DFT results

With r²SCAN, we obtain for HfW15Ru48 intermetallic in Fmm2 a K0 of 326 GPa.
With r²SCAN, we obtain for La3YO6 (lanthanum yttrium oxide) in R-3 an atomic volume of 17.5 Å³ per atom.
Calculations on a (10-1)-oriented surface of Sc11InAl12N24 (scandium indium aluminum nitride) in Pm with r²SCAN yield an E_surf of 1.84 J/m².
With r2SCAN+rVV10, we obtain for wurtzite-stannite CZGS in Pmn21 a shear modulus of 37 GPa and a Young modulus of 97 GPa.
When VB (Cmcm) is measured, the formation enthalpy is -138.49 kJ/mol (298 K). Calculations on VB in Fm-3m with r²SCAN yield a formation energy from the elements of -0.49 eV atom⁻¹.
As measured, ThNCl (P4/nmm) has a band gap of 3.79 eV (UV-vis diffuse reflectance). With HSE, we obtain for thorium nitride chloride (ThNCl) in P4/nmm a computed smallest direct band-gap energy Eg,dir of 3.92 eV and a bandgap calculated with spin–orbit coupling (SOC) of 3.54 eV.
With r²SCAN, we obtain for Mn2AgZn9 in P4/mmm a net magnetic moment μ of 0.00 Bohr magnetons per atom.
Calculations on BaErCuS3 (barium erbium copper sulfide) in Cmcm with r²SCAN yield an atomic volume of 22.8 Å³ per atom.
Calculations on the (112) surface of IrAl2 in Pnma with r²SCAN yield an E_surf of 1.78 J/m².
With r²SCAN, we obtain for a (210)-oriented surface of CuAu-I AlGaAs2 an E_surf of 0.99 J/m².
With the study of a defect in HSE06 (with r2SCAN's lattice and size correction), we obtain for Mn incorporated on the Sn sublattice in Bi12SnO20 (bismuth tin oxide) in I23 an EC − ED (HSE06) of 1.65 eV, a defect acceptor charge transition level (CTL) relative to EV from the HSE06 hybrid functional of 1.97 eV and a deepest defect level from the nearest band edge (HSE06) of 1.65 eV.
With r2SCAN+rVV10, we obtain for arsenic nitride (AsN) in P213 a net magnetic moment μ of 0.00 Bohr magnetons per atom.
Calculations on a (102)-oriented surface of ZnErAsO in P4/nmm with r²SCAN yield an E_surf of 0.76 J/m².
With the study of doping limits (r2SCAN+rVV10, against HSE06's band edges), we obtain for Hg2ZnSe2S in Cmc21 an n-type doping limit below the conduction band minimum of -0.55 eV.
Calculations on TiFeB3 (titanium iron boride) in Cmcm with r²SCAN yield a density ρ of 5.40 g/cm³, a decomposition energy (negative if stable) of 44 meV atom⁻¹, an atomisation energy per atom of 6.32 eV atom⁻¹ and a DOS(EF) of 0.27 per eV per atom.
With r2SCAN+rVV10, we obtain for MgHg2Te3 (magnesium mercury telluride) in Cc a density ρ of 6.53 g/cm³, a decomposition energy (negative if stable) of 13 meV atom⁻¹ and an atomisation energy per atom of 2.24 eV atom⁻¹.
Calculations on the (011) surface of Hf3CuN in Cmcm with r²SCAN yield an E_surf of 2.16 J/m².
With r²SCAN, we obtain for ZrGe3 (zirconium germanide) in Cmcm an atomic volume of 18.4 Å³ per atom.
Calculations on Y3Au2Ga3 intermetallic in Cmcm with r²SCAN yield a density ρ of 8.43 g/cm³, a decomposition energy (negative if stable) of 20 meV atom⁻¹, an atomisation energy per atom of 4.32 eV atom⁻¹ and a DOS(EF) of 0.42 per eV per atom.
With r²SCAN, we obtain for MgIr7 intermetallic in Fm-3m a shear modulus of 186 GPa and a Young modulus of 469 GPa.
Calculations on Zr6N (zirconium nitride) in P-3m1 with r²SCAN yield a formation energy from the elements of -0.55 eV atom⁻¹.
With RPBE, we obtain for a (010)-oriented surface of FeGaAl intermetallic in Pmmm an adsorption energy of atomic hydrogen at the GGA-RPBE level of -0.62 eV, an energy of adsorption of CH3 (GGA-RPBE) of 0.51 eV and a RPBE-calculated ΔE_ads(H) − ΔE_ads(CH3) of -1.14 eV.
As measured, Sc2Si2O7 (C2/m) has a density of 3.39 g/cm³. With r²SCAN, we obtain for thortveitite (Sc2Si2O7) in C2/m a density ρ of 3.39 g/cm³, a decomposition energy (negative if stable) of -31 meV atom⁻¹ and an atomisation energy per atom of 6.81 eV atom⁻¹.
Calculations on a (111)-oriented surface of half-Heusler SnAuMg with RPBE yield an adsorption energy of atomic hydrogen at the GGA-RPBE level of 0.079 eV, an energy of adsorption of CO (GGA-RPBE) of -0.33 eV and a RPBE-calculated ΔE_ads(H) − ΔE_ads(CO) of 0.41 eV.
With HSE, we obtain for Cd3Ga2Te6 in C2 a computed band-gap energy of 1.50 eV.
With r²SCAN, we obtain for V3B4 in Immm a shear modulus of 249 GPa and a Young modulus of 583 GPa.
With the study of doping limits (r2SCAN, against HSE06's band edges), we obtain for Ba2Zn(PO4)2 in P21/c an n-type doping limit below the conduction band minimum of 2.16 eV.
Calculations on Cu4ZrS4 (copper zirconium sulfide) in I-42m with r²SCAN yield an atomic volume of 18.4 Å³ per atom.
With r2SCAN+rVV10, we obtain for GeSeS in P21/c a single-particle level of the hole polaron measured from the VBM of 0.82 eV and an EST (hole) of 0.21 eV.
Calculations on Sr3In4Pb intermetallic in Cmcm with GGA-PBEsol yield a K0 of 37 GPa.
With r²SCAN, we obtain for F as a dilute alloying solute in HfTaN2 (hafnium tantalum nitride) in Pbcm a solution energy of F on the N site of -1.21 eV, a solution energy of F on the N site at saturation of 3.50 eV and a change in supercell volume on replacing one nitrogen atom with fluorine of 3.6 Å³.
Calculations on layered perovskite Sr2MoO4 in I4/mmm (compare: elements) with LDA yield a V_LDA of 13.37 Å³ per atom, a LDA-calculated formation enthalpy ΔHf at 0 K of -2.873 eV atom⁻¹ and a maximum local magnetic moment (LDA) of 0.00 μ_B.